Compound; Symmetry; System; Theory; Remark; Atomic volume [Å^3/atom]; lab value
MgZnO2; P-6m2; -1% biaxial strain in the (10-10) plane; WC; -; 11; -
CrMoO6; P4mm; -; DFT-PBEsol; -; 13; -
Fe2PtPd; Cmcm; -; EAM (force field); -; 13; -
Sn (elemental tin); Imma; -; SevenNet-l3i5 (machine-learned potential); doubtful; 29; Sn (I41/amd): volume 27.06 Å³/atom (298 K, diffraction)
ordered Sb2Te0.5Se0.5; P-3m1; -; DFT-PBEsol; -; 29; -
N8 Pb1 Si5; R-3m; -1.5% equibiaxial strain in (0001); DFT-PBE; -; 9; -
LaB6 (lanthanum hexaboride); Pm-3m; -; r²SCAN+rVV10; -; 10; volume 10.26 Å³/atom (diffraction)
C1 In2 O1 Ti4; P-3m1; -1.5% equibiaxial strain in (0001); MACE-MPA-0 (machine-learned potential); -; 15; -